ScZrTe4 (space group P2/m, no. 10)
functional: r2SCAN+D4
bulk modulus B0: 28 GPa

BaLa3Te4 (space group Cmmm)
functional: PBEsol
bulk modulus B0: 53 GPa

CaRhBi (space group Pnma, no. 62)
functional: r2SCAN+rVV10
bulk modulus B0: 83 GPa

Lu3Ir3Ga8 (space group Immm)
functional: r²SCAN
bulk modulus B0: 114 GPa

Ca2Pt2Sb (space group Immm, no. 71)
functional: r²SCAN
bulk modulus B0: 89 GPa

YMoN2 (space group Pnma)
functional: PBEsol
bulk modulus B0: 239 GPa

Hf5CN4 (space group R-3m)
functional: r²SCAN
bulk modulus B0: 273 GPa

TaCuGe2 (space group P4/nmm, no. 129)
functional: r2SCAN+rVV10
bulk modulus B0: 165 GPa

CaZnSn (space group P6_3/mmc, no. 194)
functional: r2SCAN+rVV10
bulk modulus B0: 48 GPa

CaPtIn5 (space group P4/mmm, no. 123)
functional: r²SCAN
bulk modulus B0: 62 GPa

Co8Ni23Ag (space group P4/mmm)
functional: r²SCAN
bulk modulus B0: 205 GPa

molybdenum mononitride (MoN) (space group P6_3/mmc, no. 194)
functional: r²SCAN
bulk modulus B0: 372 GPa
experiment: MoN (hexagonal delta, P63mc): bulk modulus 335 GPa (powder, synchrotron XRD in diamond-anvil cell)

Hf3SiO (space group Cmcm, no. 63)
functional: r2SCAN+rVV10
bulk modulus B0: 178 GPa

TiGe2O6 (space group C2/c, no. 15)
functional: r2SCAN+rVV10
bulk modulus B0: 97 GPa

Ba8AuSb5 (space group I-4, no. 82)
functional: r2SCAN+rVV10
bulk modulus B0: 29 GPa

In24MoAs7Te24 (space group Cm, no. 8)
functional: r2SCAN+rVV10
bulk modulus B0: 33 GPa

Zr4TaN4 (space group I4/m, no. 87)
functional: r²SCAN
bulk modulus B0: 244 GPa

ordered Sc4.5In1.5N (space group P4/mmm, no. 123)
functional: r2SCAN+rVV10
bulk modulus B0: 94 GPa

Y4HfN5 (space group C2/m, no. 12)
functional: r²SCAN
bulk modulus B0: 187 GPa

Fe2Ir (space group I4/mmm, no. 139)
functional: r²SCAN
bulk modulus B0: 221 GPa

NaV4O9 (space group Pc, no. 7)
functional: r2SCAN+U
bulk modulus B0: 53 GPa

ordered In0.0625Ga0.75Al0.1875N (space group I-43m, no. 217)
functional: r²SCAN
bulk modulus B0: 194 GPa

RbEr2Cu3Se5 (space group Cmcm, no. 63)
functional: r²SCAN
bulk modulus B0: 52 GPa

ordered In0.5Ga0.5Te0.5Se0.5 (space group P-6m2, no. 187)
functional: r²SCAN
bulk modulus B0: 19 GPa